{"formula": "HfMoZrNbO8", "sg": "#3", "xc": "DFT-LDA", "volume [Å³/atom]": 13.2}
{"formula": "AuCuSn8", "sg": "#21", "case": "+1% biaxial strain in the (001) plane", "xc": "optB88-vdW", "volume [Å³/atom]": 25.8}
{"formula": "Y3GaP4", "sg": "Pm-3m", "xc": "GGA-PBEsol", "volume [Å³/atom]": 21.3}
{"formula": "Ba3Sr3Mn2N6", "sg": "#174", "case": "+3% biaxial strain in the (0001) plane", "xc": "GGA-PBEsol", "volume [Å³/atom]": 21.4}
{"formula": "damiaoite (PtIn2)", "xc": "AM05", "volume [Å³/atom]": 21.5, "lab value": "volume 21.48 Å³/atom (diffraction)"}
{"formula": "IrRu2Co", "sg": "#187", "xc": "GGA-PBEsol", "volume [Å³/atom]": 12.9}
{"formula": "WReO6", "sg": "#123", "case": "-1.5% biaxial strain in the (110) plane", "xc": "PET-MAD-S 1.6 (machine-learned potential)", "volume [Å³/atom]": 13.2}
{"formula": "AgLi3H8N4", "sg": "I-4", "case": "+3% biaxial strain in the (001) plane", "xc": "GGA-PBEsol", "volume [Å³/atom]": 8.6}
{"formula": "L12 ScIr3", "xc": "GGA-PBEsol", "volume [Å³/atom]": 14.8}
{"formula": "Re3B", "sg": "#63", "case": "at 5 GPa", "xc": "PET-MAD-S 1.6 (machine-learned potential)", "volume [Å³/atom]": 12.2, "lab value": "Re3B (Cmcm) at ambient pressure: volume 12.21 Å³/atom (diffraction)"}
{"formula": "Ni2MnIn", "sg": "#225", "xc": "WC", "volume [Å³/atom]": 13.3, "lab value": "volume 13.96 Å³/atom (diffraction)"}
{"formula": "Al2Au", "sg": "#140", "xc": "GGA-PBEsol", "volume [Å³/atom]": 17.2, "lab value": "Al2Au (Fm-3m): volume 18.00 Å³/atom (diffraction)"}
{"formula": "CoSbO3", "sg": "#99", "xc": "rev-vdW-DF2", "volume [Å³/atom]": 12.6}
{"formula": "MgZnSe2", "sg": "R3m", "xc": "GGA-PBE", "volume [Å³/atom]": 25.3}
{"formula": "CdZnSi2O6", "sg": "#146", "case": "+1.5% biaxial strain in the (0001) plane", "xc": "GGA-PBEsol", "volume [Å³/atom]": 10.0}
{"formula": "MgZnTe2", "sg": "P-4m2", "xc": "GGA-PBEsol", "volume [Å³/atom]": 30.6}
{"formula": "Pb3ZrTi2O9", "sg": "#99", "xc": "MACE-MPA-0 (machine-learned potential)", "volume [Å³/atom]": 14.7}
{"formula": "Ba2Ag2PBi", "sg": "#187", "case": "+0.75% biaxial strain in the (11-20) plane", "xc": "PET-MAD-S 1.6 (machine-learned potential)", "volume [Å³/atom]": 30.0}
{"formula": "Mo4GaTe8", "sg": "#216", "case": "+1% biaxial strain in the (001) plane", "xc": "PET-OMat-S (machine-learned potential)", "volume [Å³/atom]": 25.8}
{"formula": "WHf2ReS5Se3", "sg": "#6", "xc": "PBE+D3(BJ)", "volume [Å³/atom]": 20.0}
{"formula": "SnSe", "sg": "P42/mmc", "xc": "r2SCAN+rVV10", "volume [Å³/atom]": 29.3, "lab value": "SnSe (Fm-3m): volume 27.27 Å³/atom (diffraction)"}
{"formula": "NaTlZn2F6", "sg": "Pmm2", "case": "at 2.5 GPa", "xc": "SevenNet-0 (machine-learned potential)", "volume [Å³/atom]": 13.7}
{"formula": "InBP2", "sg": "#156", "case": "+1% uniaxial strain along [0001]", "xc": "revPBE", "volume [Å³/atom]": 19.0}
{"formula": "BaHfTi2O7", "sg": "#74", "xc": "r2SCAN meta-GGA", "volume [Å³/atom]": 12.3}